crystal  symmetry  theory  remark  result  measured
MgH2  Pnma  DFT-HSE06  -  calculated smallest valence-to-conduction band separation at the same k-point 4.34 eV  -
H₆Rb₂Si  Fm3̄m, #225  DFT-HSE06  -  calculated smallest valence-to-conduction band separation at the same k-point 3.58 eV  -
Ba₂F₆LiNa  I4/m, #87  DFT-HSE06  -  calculated smallest valence-to-conduction band separation at the same k-point 8.49 eV  -
barium nickel fluoride  Cmc2₁, #36  DFT-r2SCAN  -  calculated smallest valence-to-conduction band separation at the same k-point 3.23 eV  -
RbLuHfO4  P21/c  HSEsol  -  calculated smallest valence-to-conduction band separation at the same k-point 5.91 eV; crystal density 8.55 g/cm³  -
RbK3Cl4  Pm-3m  DFT-HSE06  -  calculated smallest valence-to-conduction band separation at the same k-point 6.30 eV; crystal density 2.15 g/cm³; energy relative to the most stable decomposition products 7 meV/atom  K0.75Rb0.25Cl (alloy, rock salt, Fm-3m): density 2.218 g/cm³ (300 K, X-ray density)
Cl₃CoH₃O  P6₃, #173  DFT-r2SCAN  -  calculated smallest valence-to-conduction band separation at the same k-point 1.61 eV  -
Ba₅Nb₄O₁₅  P3̄m1, #164  DFT-HSE06  -  calculated smallest valence-to-conduction band separation at the same k-point 4.27 eV; crystal density 6.28 g/cm³; energy relative to the most stable decomposition products -21 meV/atom  smallest direct gap 3.9 eV (powder, diffuse reflectance)
Al₂HgO₄  C2/m, #12  DFT-r2SCAN  -  calculated smallest valence-to-conduction band separation at the same k-point 3.04 eV  -
Ag₂F₈Ti  P1, #1  r2SCAN+U  -  calculated smallest valence-to-conduction band separation at the same k-point 0.35 eV  -
Al₂CuN₄P  Pmn2₁, #31  DFT-HSE06  -  calculated smallest valence-to-conduction band separation at the same k-point 4.16 eV  -
Al₆Ba₂Se₁₁  P1, #1  HSEsol  -  calculated smallest valence-to-conduction band separation at the same k-point 3.19 eV; crystal density 4.33 g/cm³; energy relative to the most stable decomposition products 54 meV/atom  -
BaNiO₅Tb₂  Immm, #71  DFT-HSE06  4f levels left out  calculated smallest valence-to-conduction band separation at the same k-point 3.76 eV  -
AsF₄LaMn₂  Pmmm, #47  r2SCAN+U  -  calculated smallest valence-to-conduction band separation at the same k-point 0.24 eV  -
hexagonal cadmium telluride  -  DFT-PBE  -  calculated smallest valence-to-conduction band separation at the same k-point 0.62 eV  CdTe (hexagonal, P63mc): optical gap 1.41 eV (SILAR-grown polycrystalline film, 272 nm thick, grain size about 22 nm)
As₂PbS₁₂  P1, #1  DFT-PBE  -  calculated smallest valence-to-conduction band separation at the same k-point 1.69 eV  -
F₄GePb  P4/nmm, #129  DFT-HSE06  -  calculated smallest valence-to-conduction band separation at the same k-point 4.95 eV  -
Bi2O3  R-3c  DFT-HSE06  -  calculated smallest valence-to-conduction band separation at the same k-point 3.63 eV  Bi2O3 (β, tetragonal, P-421c): band gap 2.58 eV
GeIrMnO₆  P4̄2₁m, #113  DFT-r2SCAN  -  calculated smallest valence-to-conduction band separation at the same k-point 0.37 eV  -
LaMoO₃  Pnma, #62  r2SCAN+U  -  calculated smallest valence-to-conduction band separation at the same k-point 3.01 eV  -
As₅BiGe₂Si₂  P3̄m1, #164  DFT-HSE06  -  calculated smallest valence-to-conduction band separation at the same k-point 0.82 eV  -
CaCu₃O₁₂Si₄  Im3̄, #204  DFT-r2SCAN  -  calculated smallest valence-to-conduction band separation at the same k-point 1.72 eV  -
LaBiOSe2  P21/m  DFT-HSE06  -  calculated smallest valence-to-conduction band separation at the same k-point 1.02 eV  -
Na(ClO4)He4  F-43m  PBE0  -  calculated smallest valence-to-conduction band separation at the same k-point 9.29 eV; crystal density 1.45 g/cm³; energy relative to the most stable decomposition products 81 meV/atom  -